First-principles data

According to DFT-PBEsol, ordered NbMoS0.5Se3.5 in P3m1 (remark: doubtful: it includes the strain energy of another functional's geometry) has a formation energy of -0.78 eV per atom.
At the PET-OMat-S (machine-learned potential) level, CdInAsTe in R3m shows a formation energy of -0.31 eV per atom.
According to DFT-PBEsol, RuPtRhAl3 in Amm2 (remark: without LO-TO splitting) has a highest zone-center phonon of 372 cm⁻¹.
At the DFT-PBEsol level, Cu3TaSeS2Te in Cm shows a mean electronic relative permittivity of 7.684 and a long-wavelength refractive index (mean over directions) of 2.772.
At the AM05 level, TiCu2Al in Fm-3m shows a density of states within about 0.2 eV of the Fermi level of 0.410 states/eV per atom and a mean Fermi velocity of 5.137 10⁵ m/s.
At the r2SCAN+D3(BJ)-ATM level, CdHgZn2O4 in R3m shows a formation energy of -1.11 eV per atom.
According to DFT (LDA), wakefieldite (yttrium orthovanadate) has a volume of 12.6 Å³ per atom. Experimentally, it has a volume of 13.28 Å³/atom (diffraction).
According to DFT-PBEsol, Ga5N3P2 in R3m (remark: without LO-TO splitting) has a highest zone-center phonon of 635 cm⁻¹.